Calculated properties

At the rev-vdW-DF2 level, ordered Hf0.5Zr0.5SnS2Se2 (P3m1, no. 156) (superlattice with 1/1 periodicity) shows a V/N of 24.5 Å³/atom. In the lab, HgSe (F-43m) shows a volume of 27.98 Å³/atom (diffraction). According to Stillinger-Weber (force field), wurtzite mercuric selenide has a V/N of 28.1 Å³/atom. At the MACE-MPA-0 (machine-learned potential) level, ordered ScTa0.5Nb0.5O4 (P2, no. 3) (superlattice with 1/1 periodicity) shows a V/N of 12.0 Å³/atom. In experiments on Br3CsV (P63/mmc), the volume is 31.36 Å³/atom (diffraction). At the PET-OMat-S+D3(BJ) (machine-learned potential) level, Br3CsV (P6_3/mmc, no. 194) (remark: not the ground state) shows a V/N of 31.5 Å³/atom. According to SevenNet-0 (machine-learned potential), CrFe (P4/nmm) (2 + 2 superlattice) (remark: not the ground state) has a V/N of 11.7 Å³/atom. At the PBE+D3(BJ) level, NbWSeSTe2 (P3m1) (2 + 2 superlattice) shows a V/N of 21.9 Å³/atom. According to PBE+D3(BJ), ordered W0.5Mo0.5SeS (P-6m2, no. 187) (superlattice with 4/4 periodicity) has a V/N of 18.5 Å³/atom. At the PET-OMat-S (machine-learned potential) level, Al4CoCu2Ni (P4/mmm, no. 123) (superlattice with 1/1 periodicity) shows a V/N of 12.5 Å³/atom. According to PBEsol, Al4AsN2P (Pm, no. 6) has a V/N of 15.4 Å³/atom. At the MACE-MPA-0 (machine-learned potential) level, ordered Al0.25In0.25Ga0.5Sb (P3m1, no. 156) (superlattice with 2/2 periodicity) shows a V/N of 31.3 Å³/atom. At the SevenNet-0+D3(BJ) (machine-learned potential) level, AlGaN2 (P3m1) (2 + 2 superlattice) shows a V/N of 10.9 Å³/atom. Experiment gives TiO2 (I41/amd) a volume of 11.36 Å³/atom (diffraction). At the PET-MAD-S 1.6 (machine-learned potential) level, anatase titania shows a V/N of 11.3 Å³/atom.